r²SCAN predicts that BaNb<sub>2</sub>O<sub>6</sub> (space group Pbam) has a bulk modulus B of 128 GPa.
r²SCAN gives SiC (space group Pa-3) a bulk modulus B of 210 GPa. As measured, SiC (phase not stated) has a bulk modulus of 226.5 GPa (ceramic, hot-pressed with AlN sintering aid, ultrasonic).
r²SCAN predicts that KPb<sub>7</sub>Mo<sub>8</sub>O<sub>32</sub> (space group I-4) has a bulk modulus B of 69 GPa.
r²SCAN gives MoN (space group Pm-3m) a bulk modulus B of 333 GPa. As measured, MoN (P63mc) has a bulk modulus of 360 GPa (polycrystal, ultrasonic velocities).
r²SCAN gives AgNb<sub>3</sub>Se<sub>6</sub> (space group Cmc2<sub>1</sub>) a bulk modulus B of 49 GPa.
r²SCAN+rVV10 gives Cu6PtTe6 (space group P-31m) a bulk modulus B of 60 GPa.
r²SCAN+U gives Ba<sub>4</sub>Cu<sub>3</sub>O<sub>7</sub> (space group P4<sub>2</sub>/mmc) a bulk modulus B of 87 GPa.
r²SCAN gives PrMnB4 (space group I4/mmm) a bulk modulus B of 165 GPa.
r²SCAN+rVV10 predicts that Tl<sub>2</sub>GaCl<sub>9</sub> (space group C222<sub>1</sub>) has a bulk modulus B of 9 GPa.
r²SCAN predicts that SrPbO3 (space group R-3) has a bulk modulus B of 105 GPa.
r²SCAN gives Cs16W7O29 (space group Pm) a bulk modulus B of 19 GPa.
r²SCAN gives Mg7Cu8CdP8 (space group Pm) a bulk modulus B of 101 GPa.
r²SCAN gives zb-MnAs a bulk modulus B of 61 GPa. When MnAs (P63/mmc) is measured, the bulk modulus is 28.8 GPa (single crystal, Reuss value from compliances measured by Dörfler and Bärner).
r²SCAN gives YGe<sub>3</sub> (space group P6<sub>3</sub>/mcm) a bulk modulus B of 55 GPa.
r²SCAN gives Rb2LaPd5As2 (space group Cmcm) a bulk modulus B of 42 GPa.
r²SCAN predicts that La<sub>2</sub>Zn<sub>4</sub>ThO<sub>4</sub>S<sub>5</sub> (space group P-4m2) has a bulk modulus B of 90 GPa.
r²SCAN+rVV10 gives ThSe (space group I4<sub>1</sub>md) a bulk modulus B of 96 GPa. In the lab, ThSe (Fm-3m) shows a bulk modulus of 125 GPa (high-pressure X-ray diffraction).
r²SCAN gives Re<sub>23</sub>OsAl<sub>24</sub>Si<sub>24</sub> (space group Amm2) a bulk modulus B of 223 GPa.
r²SCAN gives Th6RuSb2 (space group P-62m) a bulk modulus B of 81 GPa.
r²SCAN+rVV10 predicts that K<sub>2</sub>ZnZrSe<sub>4</sub> (space group Cm) has a bulk modulus B of 40 GPa.
r²SCAN+U+rVV10 predicts that NaCuO2 (space group Cmcm) has a bulk modulus B of 61 GPa.
r²SCAN+D4 predicts that Sc<sub>2</sub>Al<sub>2</sub>Te<sub>5</sub> (space group P6<sub>3</sub>/mmc) has a bulk modulus B of 32 GPa.
r²SCAN gives Cu<sub>9</sub>Sn<sub>8</sub> (space group Fmm2) a bulk modulus B of 93 GPa.
r²SCAN gives La<sub>3</sub>InO<sub>6</sub> (space group R-3) a bulk modulus B of 125 GPa.
r²SCAN gives Pd6SnSi2 (space group P-6) a bulk modulus B of 168 GPa.
r²SCAN+rVV10 gives Nd<sub>4</sub>Te<sub>3</sub> (space group I-43d) a bulk modulus B of 70 GPa.
r²SCAN predicts that CsYSc<sub>4</sub>Zr<sub>2</sub>N<sub>8</sub> (space group R-3m) has a bulk modulus B of 167 GPa.
r²SCAN predicts that Dy<sub>5</sub>Co(BO<sub>3</sub>)<sub>6</sub> (space group P-3) has a bulk modulus B of 162 GPa.
r²SCAN+rVV10 gives Ga4Sb3As (space group P-43m) a bulk modulus B of 59 GPa.
r²SCAN gives SrDy<sub>3</sub>Si<sub>4</sub> (space group P2<sub>1</sub>/m) a bulk modulus B of 80 GPa.
r²SCAN predicts that LaNd<sub>2</sub>O<sub>4</sub> (space group R-3m) has a bulk modulus B of 132 GPa.
r²SCAN gives CuPdVO<sub>6</sub> (space group P4<sub>2</sub>nm) a bulk modulus B of 210 GPa.